DFT results

| formula | space group | case | observed | method | remark | result |
|---|---|---|---|---|---|---|
| CoAlSi | P21/m, No. 11 | at a pressure of 9 GPa | - | HSE06 | - | calculated band gap 0.00 eV |
| La2Ge2Se | R-3m | +2.25% shear strain between [0001] and [11-20] | - | r2SCAN+SOC | - | density of states within about 0.2 eV of the Fermi level 0.350 states/eV per atom |
| RbTlSe | R3m, No. 160 | constrained to the RbTlS lattice | - | r2SCAN+D3(BJ)-ATM | - | lowest optical phonon at the zone centre (negative if imaginary) 73.64 cm⁻¹; mean electronic relative permittivity 5.714; long-wavelength refractive index (mean over directions) 2.390 |
| MgHgS2 | R-3m, No. 166 | - | - | PBEsol | - | energy of formation -0.77 eV/atom |
| Ga4AsSb3 | P-4m2, No. 115 | - | - | r2SCAN | - | shear modulus (Hill average) 36.98 GPa; Young's modulus (Hill average) 91.45 GPa; elastic constant C11 114.3 GPa; elastic constant C12 19.14 GPa; elastic constant C13 40.36 GPa |
| Hg5Se4Te | R3m, No. 160 | uniaxially strained by +2.4% along [0001] | - | r2SCAN | - | lowest optical phonon at the zone centre (negative if imaginary) 15.89 cm⁻¹ |
| Sc5AgSe8 | F-43m, No. 216 | - | - | r2SCAN+D3(BJ)-ATM | - | mean electron mass 0.63 m_e |
| Fe2Ni3Au | P4/mmm, No. 123 | - | - | PBEsol | - | elastic constant C13 169.0 GPa; elastic constant C33 263.6 GPa; elastic constant C44 101.2 GPa; largest spin moment on one atom 2.670 μB; Poisson's ratio (Hill average) 0.331; longitudinal speed of sound in a polycrystal 5.232 km/s |
| Cd2Zn3O5 | R3m | - | - | PBEsol | without LO-TO splitting | top optical phonon 565 cm-1 |
| MgZn4Se5 | I-4m2, No. 119 | - | - | HSE06 | without LO-TO splitting | top optical phonon 336 cm-1 |
| orthorhombic SnSe | Pnma, No. 62 | +6.75% [010]/[100] shear strain | - | r2SCAN+rVV10 | without LO-TO splitting | top optical phonon 195 cm-1 |
| La2CoAg3Si4 | C222 | - | - | PBEsol | not the ground state | volume 18.2 Å³/atom |
| Al2NP | P-4m2 | - | - | PBEsol+D4 | - | static permittivity 12.0 |
| Mg2Y | P6/mmm, No. 191 | - | - | HISS | - | lowest optical phonon at the zone centre (negative if imaginary) 123.8 cm⁻¹ |
| ilmenite NiTiO3 | R-3, No. 148 | uniaxially strained by -1.5% along [0001] | unstrained NiTiO3 (R-3): saturation moment per atom = 0.446 μB (in a saturating field, 1.5 K, pulsed-field magnetisation) | rVV10+U+SOC | not the ground state | net moment 0.40 μB/atom |
| PdAuIn2 | P4/mmm, No. 123 | at a pressure of 5 GPa | - | WC+SOC | - | density of states within about 0.2 eV of the Fermi level 0.260 states/eV per atom; mean Fermi velocity 10.46 10⁵ m/s |
| Bi2TeS3 | P1, No. 1 | - | - | GW (G₀W₀@HSE06) | - | calculated band gap 1.22 eV |
| rhombohedral KNbO3 | R3m, No. 160 | -1% (0001) biaxial strain | - | LDA | - | calculated smallest direct gap 3.084 eV |
| Y2Ge2O7 | C2/m, No. 12 | - | - | GLLB-SC | - | calculated smallest direct gap 7.370 eV |
| Cu2YGaSe4 | I-42m | on the lattice of Cu2InGaSe4 | - | WC | - | calculated band gap 0.93 eV |
| PbMgS2 | C2/m, No. 12 | - | - | r2SCAN+rVV10 | - | hole mass (harmonic mean over directions) 0.341 m_e; highest zone-centre vibration of the computed cell 272.8 cm⁻¹ |
| beta-Y2Si2O7 | - | -0.75% (100) biaxial strain | - | r2SCAN | without LO-TO splitting | top optical phonon 1079 cm-1 |
| AgHg2GaTe4 | I-42m, No. 121 | - | - | HSEsol | - | calculated band gap 0.59 eV |
| Ta3Mo4 | R3m, No. 160 | - | - | MS2 | - | energy of formation -0.14 eV/atom |